DFT results

- Si₃C [P-4m2, No. 115], Sb_Si defect (next to 4 Si), 3.33% Sb: GFN1-xTB (tight binding) N(E) within ~0.4 eV of E_F 0.079 states/eV per atom
- body-centered cubic lithium(110) slab, 12.1 Å film: DFT (r2SCAN) N(E) within ~0.2 eV of E_F 0.475 states/eV per atom
- AgAl3 [C2/m], (100) surface, 9.6 Å film: DFT (PBEsol) (remark: doubtful: it includes the strain energy of another functional's geometry) γ_surf 0.81 J m⁻²
- PbSi3GeC5 [R3m]: r2SCAN+rVV10 (remark: doubtful: it includes the strain energy of another functional's geometry) energy of mixing ΔE_mix (reference states: PbSi₄C₅ and PbGe₄C₅, both in space group R3m) 2.863 meV/atom
- HfZrCN [R3m, No. 160], Sn_Zr defect, 1 in 7: DFT (PBEsol) substitutional energy 5.79 eV
- MoGeSi [I4mm]: DFT (PBEsol) enthalpy of formation -0.40 eV atom⁻¹
- zinc blende aluminum arsenide: DFT (PBE) average volume per atom 23.5 Å³ per atom [expt.: volume 22.67 Å³/atom (diffraction)]
- CsRbK2Nb4O12 [I4/mmm]: DFT (PBEsol) average electron effective mass 0.38 m0
- ilmenite cadmium titanate(10-11) slab, 17.3 Å film: revPBE (remark: doubtful: it includes the strain energy of another functional's geometry) γ_surf 0.88 J m⁻²
- SnGeO4 [Cmmm], (010) surface, 10.0 Å film: MACE-MPA-0+D3(BJ) (machine-learned potential) γ_surf 1.44 J m⁻²
- eta2-AlCu(100) slab, 15.9 Å film: DFT (PBEsol) (remark: doubtful: it includes the strain energy of another functional's geometry) γ_surf 1.71 J m⁻²
- ordered In₀.₄Ga₀.₆N [C2, No. 5]: DFT (PBEsol) unit cell dimension a 10.41 Å, lattice constant b 4.699 Å, lattice constant c 7.375 Å
- PtNiSi₂(010) slab [Pmc2₁, No. 26], 5.9 Å film: DFT (PBE) N(E) within ~0.2 eV of E_F 0.636 states/eV per atom
- lithium indium oxide(001) slab [I4₁/amd, No. 141], 7.1 Å film: PBE+D3(BJ) calculated direct band gap 1.414 eV
- HfZr₂CN₂(110) slab [I4mm, No. 107], 6.9 Å film: DFT (PBE) mean distance to the closest neighbouring atom 2.232 Å, film thickness t from the outermost nuclear positions 4.806 Å, shortest interatomic distance 2.149 Å
- tellurantimony (antimony telluride), nanosheet, 2 layers: PBE+D3(BJ) cleaving energy 0.47 J m⁻²
- CdHg₅S₆ [P31m, No. 157]: DFT (r2SCAN) enthalpy of formation -0.33 eV atom⁻¹
- zinc germanium arsenide(11-20) slab [R3m, No. 160], 6.0 Å film: DFT (PBEsol) workfunction 5.14 eV
- MgGeO₂(001) slab [Pnma, No. 62], 5.0 Å film: PBE0@PBE valence band maximum below the vacuum level 7.08 eV
- Cd3Mg2ZnTe6 [P31m]: DFT (PBEsol) density 5.130 g/cc, mean distance to the closest neighbouring atom 2.731 Å, unit cell dimension a 7.843 Å, lattice constant c 7.394 Å, Zn–neighbour distance averaged over the 4 closest atoms 2.642 Å, Mg–neighbour distance averaged over the 4 closest atoms 2.801 Å
- InGa2Al3P6 [P31m]: DFT (PBE) average volume per atom 21.7 Å³ per atom
- Ge₅Si₇ [Cm, No. 8], Al_Si defect (site 2 of 7), 7.14% Al: DFT (PBEsol) unit cell dimension a 13.03 Å, lattice constant b 3.907 Å, lattice constant c 11.18 Å, average distance from the impurity site to the 4 nearest atoms 2.452 Å, atomic volume change ΔΩ/Ω_0 0.937 %
- TaNbP2 [Imm2], neutral P vacancy (next to 4 Nb and 2 Ta), 36-atom cell: DFT (PBEsol) (remark: doubtful) cell spin magnetic moment 0.001 Bohr magnetons, highest spin magnetic moment among all atomic sites 0.000 Bohr magnetons
- ordered W₀.₈Mo₀.₂(100) slab [C2/m, No. 12], 19.3 Å film: r2SCAN+rVV10 N(E) within ~0.2 eV of E_F 0.547 states/eV per atom
- B1 hafnium carbide, v_Hf× defect, 32-atom cell: DFT (LDA) average outward displacement of the defect's nearest neighbors 0.091 Å, largest host-atom relaxation distance 0.091 Å
- Na₂CeYSe₄ [C2/m, No. 12]: DFT (r2SCAN) (remark: doubtful: it includes the strain energy of another functional's geometry) enthalpy of formation -1.95 eV atom⁻¹
- 3R-NbS2 [R3m]: DFT (r2SCAN) N(E) within ~0.4 eV of E_F 0.692 states/eV per atom
- ordered Sn₀.₇₅Ge₀.₂₅O₂ [Immm, No. 71]: DFT (PBEsol) calculated largest spacing between adjacent energy levels near the Fermi level 0.962 eV, calculated HOMO-LUMO energy gap ΔE_HL 0.962 eV
- TaFe₃ [Fm-3m, No. 225]: DFT (r2SCAN) bulk modulus B 173 GPa
- cubic lutetium dihydride(110) slab, 7.0 Å film: PET-OMat-S (machine-learned potential) γ_surf 1.11 J m⁻²
- InGaPAs [P3m1], (11-20) surface, 4.1 Å film: PW91 (remark: doubtful: it includes the strain energy of another functional's geometry) γ_surf 0.47 J m⁻²
- In2Al2N3As [Cm], (010) surface, 3.5 Å film: DFT (LDA) (remark: doubtful: it includes the strain energy of another functional's geometry) γ_surf 0.71 J m⁻²